PBE+rVV10L predicts that tetragonal TaNbN in P4/nmm has a mean density of states in a window of roughly ±0.2 eV centred on EF of 0.541 states/eV per atom.
PBE+D3(BJ) gives a sheet of WSeTe in Pm (1 layer) an energy of cleavage of 0.6 J/m^2.
DFT (LDA) predicts that WMo3Te8 in P-6m2 has a computed widest DOS gap near the Fermi level EF of 0.698 eV and a computed E_LUMO − E_HOMO of 0.698 eV.
PET-OMat-S (machine-learned potential) predicts that orthorhombic MgCdZn4S4Se2 in C222 has a bulk modulus B0 of 59 GPa.
DFT-r2SCAN gives In2GaP3 in Imm2 a computed widest DOS gap near the Fermi level EF of 1.351 eV and a computed E_LUMO − E_HOMO of 1.351 eV.
MACE-MPA-0 (machine-learned potential) gives the (0001) surface of hexagonal HfZr3 in P6_3/mmc (thickness t = 7.6 Å) a surface energy γ of 1.5 J/m^2.
PET-OMAD-S (machine-learned potential) gives the (100) surface of RuSeTe in Pmn21 (7.9 Å film) a surface energy γ of 1.2 J/m^2.
PBE+D3(BJ) gives trigonal Sn3S5Se in P3m1 a computed widest DOS gap near the Fermi level EF of 0.766 eV and a computed E_LUMO − E_HOMO of 0.766 eV.
rev-vdW-DF2 gives a sheet of 2H-WS2 in P63/mmc (5 layers) an electron affinity χ of 4.3 eV. In the lab, WS2 (R3m) shows an electron affinity of 3.62 eV (film, 1 layer, inverse photoemission with UPS).
DFT-PBEsol predicts that a neutral Cd vacancy in CdZn2O3 in Cmc21 (24-atom cell, from the pure elements) has a formation energy E_f of 4.5 eV.
DFT-PBE gives the (0001) surface of α-Zr in P63/mmc (7.8 Å film) a mean nearest-neighbour (NN) spacing of 3.110 Å, a distance between the top and bottom atomic planes of the slab of 4.980 Å and a minimum atomic pair distance r_min of 3.110 Å.
DFT (LDA) predicts that the (11-20) surface of InNbSi2 in R3m (3.4 Å film) has a work function φ of 4.5 eV.
DFT-PBE predicts that tetragonal LaRu2P2 in I4/mmm has a mean density of states in a window of roughly ±0.4 eV centred on EF of 0.513 states/eV per atom.
PET-MAD-S 1.6 (machine-learned potential) gives a neutral Vac_Ta center in trigonal Be2YTaSi2 in P-3m1 (24-atom supercell, referenced to the pure elements) a formation energy E_f of 2.2 eV.
DFT-PBEsol gives the (110) surface of NiCu3 in Pmmm (4.1 Å film) a work function φ of 5.1 eV.
rev-vdW-DF2 predicts that rhombohedral ScSbSe2Te in R3m has an elastic stiffness c13 of 21.01 GPa, an elastic stiffness c33 of 58.36 GPa, an elastic stiffness c44 of 22.77 GPa and a VRH Poisson's ratio of 0.239.
DFT-PBE gives the (100) surface of tetragonal SnGeO4 in I-4m2 (thickness t = 3.9 Å) an electron affinity χ of 5.4 eV.
DFT-PBEsol gives an In_Cd center (site 3 of 5) in monoclinic Cd5S4Se in Cm (1 of 15 replaced) a ΔE_sub of 0.7 eV.
HSE06@PBE predicts that the (11-20) surface of rhombohedral Cs2O in R-3m (thickness t = 4.2 Å) has a computed energy gap of 1.9 eV. Experiment gives Cs2O (R-3m) a band gap of 2.1 eV (n-type, approximate).
PBE+D3(BJ) gives Pb substituting for Sb (site 3 of 3) in BiSbTe2 in P3m1 (1 in 9) (remark: doubtful) a ΔE_sub of 0.4 eV.
DFT-PBEsol gives monoclinic NbWSi4 in C2/m (subjected to -3% equibiaxial strain parallel to (001), a {101} plane of the underlying tetragonal lattice) a mean density of states in a window of roughly ±0.4 eV centred on EF of 0.254 states/eV per atom.
DFT-r2SCAN gives As substituting for Si (site 1 of 5) in Si5C in C2/m (1 in 20) a mean density of states in a window of roughly ±0.4 eV centred on EF of 0.126 states/eV per atom.
DFT-r2SCAN gives a neutral Vac_O center in ilmenite-type MnSnO3 in R-3 (supercell size: 40 atoms) a mean outward relaxation of the nearest neighbours around the defect of 0.009 Å and a maximum host-atom displacement of 0.264 Å.
revPBE gives the (001) surface of CrB-type NiB (thickness t = 10.4 Å) (remark: doubtful: it includes the strain energy of another functional's geometry) a surface energy γ of 2.3 J/m^2.